First-principles data

Calculations on Ir₂MnW (space group Pmm2) with DFT (r2SCAN) yield a volume per atom of 14.4 Å3/atom.

Calculations on AlBe₄Co (space group F4̄3m) with DFT (r2SCAN) yield a volume per atom of 8.7 Å3/atom.

Calculations on Bi2Te3 (space group Immm) with r2SCAN+rVV10 yield a volume per atom of 35.9 Å3/atom. As measured, Bi2Te3 (R-3m) has a volume of 33.87 Å³/atom (diffraction).

With DFT (PBEsol), we obtain for Ga₃PtV₄ (space group P4̄m2) an incompressibility of 172 GPa.

With DFT (r2SCAN), we obtain for GaMn₃H (space group P4mm) a calculated energy band gap of 0.00 eV.

With HSEsol, we obtain for Mg₂BaP₂ (space group Pnma) a net spin moment of 0.00 Bohr magnetons per atom.

With DFT (r2SCAN), we obtain for MoCu₂O₅ (space group C2/m) an E(lowest collinear) − E(spin spiral) of 0.0 meV per magnetic atom, a spin-spiral rotation angle per unit length of 0 ° per nm, an angular deviation δθ from collinearity for the nearest twisted spin pair in the magnetic spiral of 0.00 ° and a fraction of the spin-twist energy cost canceled by competing exchange interactions of 5 %.

Calculations on Al₈Fe₄Ho(100) surface (space group I4/mmm) with DFT (r2SCAN) yield a surface formation energy of 1.66 J m⁻².

With DFT (r2SCAN), we obtain for IrThRb₂O₆ (space group P6₃mc) (remark: the magnetic order is undecided) a maximum local magnetic moment of 1.13 μB and a μ0M of 0.00 T.

With hybrid DFT (HSE06), we obtain for SnMgP₂ (space group Pbam) a calculated energy band gap of 1.40 eV.

With DFT (r2SCAN), we obtain for ScCuZnP2 (space group P3m1) a calculated energy band gap of 0.00 eV.

Calculations on Ge₂SiS₆ (space group Ccce) with r2SCAN+rVV10 yield a net spin moment of 0.00 Bohr magnetons per atom.

Calculations on LiMn2Ga (space group P4/mmm) with DFT (r2SCAN) yield a maximum local magnetic moment of 3.91 μB, a μ0M of 0.00 T, a magnitude of the spin polarisation of the Fermi-level density of states of 0.00 % and an energetic preference for ferromagnetism over the lowest-lying alternative ordering of -29.1 meV per magnetic atom.

With DFT (r2SCAN), we obtain for InFeCa (space group I4/mmm) a maximum local magnetic moment of 2.92 μB, a μ0M of 0.47 T, a magnitude of the spin polarisation of the Fermi-level density of states of 12 % and an energetic preference for ferromagnetism over the lowest-lying alternative ordering of 11 meV per magnetic atom.

Calculations on Pd₂Rh (space group Immm) with DFT (r2SCAN) yield a mass per unit volume of 11.87 g/cc, a ΔE vs. competing phases of 60 meV per atom, a cohesive energy of 4.49 eV/atom and a D(EF) of 0.69 per eV per atom.

Calculations on Ni₃NbP₃ (space group Pbam) with r2SCAN+rVV10 yield a net spin moment of 0.00 Bohr magnetons per atom.

With DFT (r2SCAN), we obtain for IrY₂Ge₂ (space group C2/m) an E_form of -1.02 eV/atom.

Calculations on Al2HfSe5 (space group P63mc) with r2SCAN+rVV10 yield a net spin moment of 0.00 Bohr magnetons per atom.

Calculations on Ru₂P₂Se (space group Cmc2₁) with r2SCAN+rVV10 yield a volume per atom of 15.6 Å3/atom.

Calculations on SrRu2SiBi2 (space group P4mm) with DFT (r2SCAN) yield a net spin moment of 0.00 Bohr magnetons per atom.

Calculations on LaHfO₆As (space group P1̄) with r2SCAN+rVV10 yield a volume per atom of 13.1 Å3/atom.

With r2SCAN+U, we obtain for Ir₂CoNiO₆ (space group I4₁/amd) a volume per atom of 11.6 Å3/atom.

With r2SCAN+U, we obtain for Mn₄CdO₅ (space group I4̄) a mass per unit volume of 4.95 g/cc and a ΔE vs. competing phases of 32 meV per atom.

Calculations on CoCr₂VAs₃ (space group P2₁/m) with r2SCAN+rVV10 yield an E_form of -0.39 eV/atom.

Calculations on Sc₂SbSe(101) surface (space group Pmmn) with DFT (r2SCAN) yield a work function of 4.22 eV.

Calculations on ScAs₃Se₆ (space group P1̄) with r2SCAN+rVV10 yield a mass per unit volume of 5.04 g/cc, a ΔE vs. competing phases of 15 meV per atom and a cohesive energy of 3.54 eV/atom.

Calculations on WTaCaC (space group P6₃mc) with DFT (r2SCAN) yield an E_form of 0.20 eV/atom.

With r2SCAN+rVV10, we obtain for wurtzite InSb (space group P63mc) an E_form of -0.19 eV/atom. As measured, InSb (F-43m) has a formation enthalpy of -30.5 kJ/mol.

Calculations on KFe3Mo2O11 (space group P321) with r2SCAN+U yield a volume per atom of 14.9 Å3/atom.

Calculations on Au₂Cu₃Ti (space group Cmcm) with DFT (r2SCAN) yield a volume per atom of 14.3 Å3/atom.

With DFT (r2SCAN), we obtain for HfCuNaS₃ (space group Cmcm) an E_form of -1.40 eV/atom.

Calculations on AuCrTiMoO6 (space group Pmn21) with r2SCAN+U yield a mass per unit volume of 6.06 g/cc, a ΔE vs. competing phases of 147 meV per atom and a D(EF) of 0.02 per eV per atom.